Calculated properties

o-HfO2 [Pca2_1] by HSE06 → formation energy per atom -3.61 eV/atom; vs measured: HfO2 (phase not stated): formation enthalpy -271.1 kcal/mol (298 K)
Sm3AuO6 [P-1] by PBE → formation energy per atom -2.64 eV/atom
La2Cu2O5 [Pbam] by r²SCAN → formation energy per atom -2.40 eV/atom
Cs2HgF4 [I4/mmm] by r²SCAN → formation energy per atom -2.42 eV/atom
C2N2S2 [P2_12_12] by r²SCAN+D4 → formation energy per atom 0.56 eV/atom
Li2BaSn [P6_3mc] by r²SCAN → formation energy per atom -0.52 eV/atom
Rb2AuBi [P6_3/mmc] by r²SCAN+rVV10 → formation energy per atom -0.37 eV/atom
ZrMnNi4 [F-43m] by r²SCAN → formation energy per atom -0.40 eV/atom
Hf3Ti2Ga4 [P6_3/mcm] by r²SCAN → formation energy per atom -0.51 eV/atom
RbAuSe [Cmcm] by r²SCAN → formation energy per atom -0.86 eV/atom
LiAs2O3Cl [Cm] by r²SCAN+rVV10 → formation energy per atom -1.52 eV/atom
β-Bi2O3 by PBE → formation energy per atom -1.18 eV/atom; vs measured: Bi2O3 (monoclinic, P21/c): formation enthalpy -574 kJ/mol (298 K)
UTiO5 [C2/c] by r²SCAN → formation energy per atom -3.29 eV/atom
Cs2KScCl6 [R3] by r²SCAN+rVV10 → formation energy per atom -2.42 eV/atom
AgInTe2 [Ima2] by r²SCAN → formation energy per atom -0.34 eV/atom; vs measured: AgInTe2 (I-42d): formation enthalpy -115.1 kJ/mol (powder, 298 K, solid-state EMF at 420-489 K)
Bi2Cu7S7 [R3m] by r²SCAN → formation energy per atom -0.26 eV/atom
InTaS2 [P-6m2] by PBE → formation energy per atom -0.89 eV/atom
CsCaP [P4/nmm] by r²SCAN+rVV10 → formation energy per atom -1.01 eV/atom
ZnMn2GeN4 [I-42m] by r²SCAN → formation energy per atom -0.29 eV/atom
ScCrO2(OH)2 [Cc] by r²SCAN → formation energy per atom -2.35 eV/atom
UPtAs [P-3m1] by r²SCAN → formation energy per atom -1.01 eV/atom
CaLaMn2Ge4 [I-4m2] by r²SCAN → formation energy per atom -0.58 eV/atom
Cs2Ca3Br8 [R-3m] by r²SCAN → formation energy per atom -2.18 eV/atom
CaTiO3 [R3c] by r²SCAN → formation energy per atom -3.44 eV/atom; vs measured: CaTiO3 (α): formation enthalpy -1658.5 kJ/mol (298 K)
ZrPdP [Pnma] by r²SCAN → formation energy per atom -1.16 eV/atom
Mg2Ir2Sn [P4/mbm] by r²SCAN → formation energy per atom -0.21 eV/atom
Ir2NiSi [Pnma] by PBE → formation energy per atom -0.40 eV/atom
Mn6Fe6Si5 [I4/mmm] by PBE → formation energy per atom -0.01 eV/atom
B19 MoPt by r²SCAN → formation energy per atom -0.35 eV/atom
LuThPt2 [Pmmn] by r²SCAN → formation energy per atom -1.35 eV/atom
LiFe(SO4)F2 [P-1] by r²SCAN+U → formation energy per atom -2.10 eV/atom
Zr5S9Cl2 [C2/m] by r²SCAN+rVV10 → formation energy per atom -1.81 eV/atom